Calculated properties

Compound  Space group  System  Theory  Remark  Result  experiment
Ba2SiSSe3  P21/m  neutral Se vacancy (site 2 of 2), 28-atom cell  HSE06  -  calculated widest gap near the Fermi level 2.877 eV; calculated gap between filled and empty levels 2.877 eV  -
Ba3SrNb2O9  P-3m1  -  PBE0  -  calculated widest gap near the Fermi level 5.213 eV; calculated gap between filled and empty levels 5.213 eV  -
chalcopyrite CuAlTe2  -  Cu-site Pd (PdCu), 1/8 substitution  HSE06  -  calculated widest gap near the Fermi level 1.808 eV; calculated gap between filled and empty levels 0.000 eV  undoped CuAlTe2 (I-42d): band gap 2.06 eV
chromium fluoride CrF5  C2/c  F-site Cl (ClF) (site 2 of 3), 1/30 substitution  HISS  doubtful  calculated widest gap near the Fermi level 2.187 eV  -
thallium manganese tin telluride Tl2MnSnTe4  I-42m  neutral Mn monovacancy (VMn), calculated in a cell of 32 atoms  B3LYP  not the ground state  calculated widest gap near the Fermi level 0.746 eV; net spin moment of the cell 13 μB; largest spin moment on one atom 4.394 μB  -
potassium iron oxide KFeO2  I-42d  -  evGW@r2SCAN  -  calculated widest gap near the Fermi level 4.680 eV; calculated gap between filled and empty levels 4.680 eV  -
NbTeBr3  P2/c  -  HSE06+D3(BJ)  -  calculated widest gap near the Fermi level 1.508 eV; calculated gap between filled and empty levels 1.508 eV  -
calcium tin oxide Ca2SnO4  Pbam  Ca-site Pb (PbCa), 1/8 substitution  HSE06  -  calculated widest gap near the Fermi level 3.366 eV; calculated gap between filled and empty levels 3.366 eV  undoped Ca2SnO4 (Pbam): band gap 5.05 eV
Hg4BiS2Cl5  P21  -  HLE17  -  calculated widest gap near the Fermi level 2.622 eV; calculated gap between filled and empty levels 2.622 eV  band gap 2.52 eV (powder, diffuse reflectance)
sodium gold oxide Na3AuO2  P4_2/mnm  Au-site Cd (CdAu), 1/8 substitution  r2SCANh  -  calculated widest gap near the Fermi level 1.294 eV; calculated gap between filled and empty levels 1.175 eV; net spin moment of the cell 1 μB; largest spin moment on one atom 0.128 μB  -
rock-salt CaO  -  O-site Br (BrO), 1/16 substitution  HSE06  -  calculated widest gap near the Fermi level 5.020 eV; calculated gap between filled and empty levels 0.000 eV  undoped CaO (Fm-3m): band gap 7.0 eV
CaAgSeCl  R-3m  Ag-site Pb (PbAg), 1/8 substitution  DSH  -  calculated widest gap near the Fermi level 2.582 eV; calculated gap between filled and empty levels 0.361 eV; net spin moment of the cell 1 μB; largest spin moment on one atom 0.120 μB  -
Sc6InN7  R-3  neutral O interstitial, 28-atom cell  HSE06  -  calculated widest gap near the Fermi level 2.192 eV; calculated gap between filled and empty levels 2.192 eV  -
rubidium magnesium antimonide RbMg4Sb3  P4/mmm  neutral Cu in an interstitial position (Cu_i), calculated in a cell of 32 atoms  HSE06  -  calculated widest gap near the Fermi level 0.547 eV; calculated gap between filled and empty levels 0.000 eV  -
Ag2CuPS4  I-4  P-site As (AsP), 1/4 substitution  GW (G0W0 from r2SCAN)  -  calculated widest gap near the Fermi level 1.739 eV; calculated gap between filled and empty levels 1.739 eV  -
Al2Se2Te  I4_1md  -  PBEsol  -  calculated widest gap near the Fermi level 2.375 eV; calculated gap between filled and empty levels 2.375 eV  -
zinc indium tin oxide ZnIn2SnO6  R3  -  DD-r2SCANH  -  calculated widest gap near the Fermi level 3.919 eV; calculated gap between filled and empty levels 3.919 eV  -
sodium calcium zinc oxide Na2CaZn2O4  C2/m  neutral Li in an interstitial position (Li_i), calculated in a cell of 27 atoms  HSE06  -  calculated widest gap near the Fermi level 2.973 eV; calculated gap between filled and empty levels 0.000 eV  -
rubidium potassium zinc phosphide Rb3KZnP2  R3m  P-site Se (SeP) (5-fold site), 12.5% Se substitution  r2SCAN  -  calculated widest gap near the Fermi level 0.888 eV; calculated gap between filled and empty levels 0.000 eV  -
KHgC2N2I  Cmcm  -  PBEsol  -  calculated widest gap near the Fermi level 2.359 eV; calculated gap between filled and empty levels 2.359 eV  -
lithium zinc nitride Li4ZnN2  R-3m  neutral N monovacancy (VN), calculated in a cell of 28 atoms  HSE06  -  calculated widest gap near the Fermi level 1.093 eV; calculated gap between filled and empty levels 0.000 eV  -
yttrium scandium oxide Y2Sc4O9  Cm  Sc-site Ti (TiSc) (site 3 of 4), 1/8 substitution  r2SCAN+rVV10  -  calculated widest gap near the Fermi level 3.073 eV; calculated gap between filled and empty levels 0.813 eV  -
Na2MgC2O6  R-3  B substituting for C, 1 in 8  HSE06  -  calculated widest gap near the Fermi level 4.953 eV; calculated gap between filled and empty levels 1.637 eV; net spin moment of the cell 1 μB; largest spin moment on one atom 0.295 μB  -
Li4HF3  Pm-3m  F-site Cl (ClF), 1/12 substitution  TASK  -  calculated widest gap near the Fermi level 9.472 eV; calculated gap between filled and empty levels 9.472 eV  -
4H-SiC  -  Si-site Ag (AgSi) (site 1 of 2), 25% Ag substitution  PBEsol  -  calculated widest gap near the Fermi level 0.281 eV; calculated gap between filled and empty levels 0.000 eV  undoped SiC (4H, P63mc): band gap 3.26 eV (indirect)
magnesium nickel oxide Mg7NiO8  P4/mmm  neutral Mg monovacancy (VMg) (site 1 of 4), calculated in a cell of 32 atoms  r2SCAN+rVV10  -  calculated widest gap near the Fermi level 2.006 eV; calculated gap between filled and empty levels 0.000 eV  -
Y2ZrO5  C2/c  -  r2SCAN  -  calculated widest gap near the Fermi level 4.821 eV; calculated gap between filled and empty levels 4.821 eV  -
ilmenite-type ZnTiO3  R-3  Zn-site Mg (MgZn), 1/8 substitution  HSE06  -  calculated widest gap near the Fermi level 4.885 eV; calculated gap between filled and empty levels 4.885 eV  undoped ZnTiO3 (R-3): band gap 3.06 eV
ordered Sn0.125Ge0.75Si0.125  Amm2  neutral Si-on-Ge antisite defect (SiGe) (site 2 of 4), calculated in a cell of 32 atoms  HSE06  -  calculated widest gap near the Fermi level 0.283 eV; calculated gap between filled and empty levels 0.283 eV  -
6H hexagonal perovskite Ba3SrTa2O9  -  neutral Sr-on-Ta antisite defect (SrTa), calculated in a cell of 30 atoms  PBEsol  doubtful: the cell, or its vacuum, may be too small for this result  calculated widest gap near the Fermi level 3.010 eV; calculated gap between filled and empty levels 0.205 eV  -
In3GaTeS3  Pm  -  PBEsol+D3(BJ)  -  calculated widest gap near the Fermi level 1.128 eV; calculated gap between filled and empty levels 1.128 eV  -
2H-WSe2  -  -  r2SCAN  -  calculated widest gap near the Fermi level 1.141 eV; calculated gap between filled and empty levels 1.141 eV  band gap 1.32 eV (layered bulk crystal, scanning tunnelling spectroscopy)